Sr2CN2O (R-3m) / MACE-MPA-0 (machine-learned potential) / formation energy -1.53 eV/atom
tetragonal PtIrScMg (P4mm) / LDA / density of states within about 0.2 eV of the Fermi level 0.277 states/eV per atom
Ga4NPAs2 (Pm) / PBEsol / formation energy -0.24 eV/atom
Sc2AlGa (P4/mmm), on the lattice of Sc2ZnGa / SG4 / calculated band gap 0.00 eV
cubic HgRb2Se (Fm-3m) / mBEEF / formation energy -0.89 eV/atom
beta-Nb2C (P-31m) / LDA (remark: doubtful: it includes the strain energy of another functional's geometry) / energy relative to the P-3m1 structure -13.05 meV/atom
1T-SiTe2 / LDA / density of states within about 0.2 eV of the Fermi level 0.467 states/eV per atom / mean Fermi velocity 5.756 10⁵ m/s
rhombohedral SnZnBr6 (R-3) / PBEsol / formation energy -0.78 eV/atom
diamond (C) / PET-OMAD-S (machine-learned potential) / volume 5.6 Å³/atom; vs experiment: volume = 5.67 Å³/atom (293 K, diffraction)
monoclinic AgGe2P3 (Cm) / HSE06 / volume 20.9 Å³/atom
cubic PdAuSb (P213) / r²SCAN / formation energy -0.18 eV/atom
Ga7P6Sb (R3m), on the lattice of In7P6Sb / PBEsol (remark: without LO-TO splitting) / highest zone-center phonon frequency 286 cm-1
monoclinic WMoCs4O4S4 (C2) / HSE06 / calculated band gap 3.50 eV
SiGe3 (R3m) / MACE-MPA-0 (machine-learned potential) (remark: without LO-TO splitting) / highest zone-center phonon frequency 335 cm-1
monoclinic Al3GaN2P2 (Pm) / PBEsol / longitudinal speed of sound in a polycrystal 7.989 km/s / transverse speed of sound in a polycrystal 4.415 km/s / elastic Debye temperature 595.6 K
hexagonal ZnSnO2 (P63mc) / SCAN+rVV10 / hole mass (harmonic mean over directions) 0.815 m_e
rhombohedral Zn3Cd3MgSe7 (R3m) / r2SCAN+D4 / volume 25.5 Å³/atom
trigonal Al2Mg2S2Se3 (P-3m1) / HSE06+D3 / calculated band gap 2.44 eV
Rb2GaScO4 (P2/m) / r²SCAN / density 5.225 g/cm³ / mean distance to the nearest neighbour 2.271 Å / lattice constant a 5.504 Å / lattice constant b 3.175 Å / lattice constant c 6.624 Å / β of the conventional cell 106.3 °
orthorhombic Al3Rh (Cmcm) / LDA / density of states within about 0.2 eV of the Fermi level 0.359 states/eV per atom
tetragonal ZnHfMg (P4/nmm) / HISS (remark: without LO-TO splitting) / highest zone-center phonon frequency 261 cm-1
orthorhombic ordered Sn0.125Ge0.625Si0.25 (Cmm2), biaxially strained by +4.5% in the (001) plane, cell otherwise fixed / PET-OMat-S (machine-learned potential) / lowest optical phonon at the zone centre (negative if imaginary) 71.75 cm⁻¹
rhombohedral AlGa4PAs4 (R3m) / HSE06 / lattice constant a 3.989 Å / lattice constant c 48.83 Å / density 4.713 g/cm³ / mean distance to the nearest neighbour 2.430 Å / shortest distance from Ga to its first shell of neighbours 2.420 Å / longest distance from Ga to its first shell of neighbours 2.461 Å
orthorhombic GaInRb2H4 (Amm2) / r²SCAN (remark: doubtful) / static dielectric constant 8.6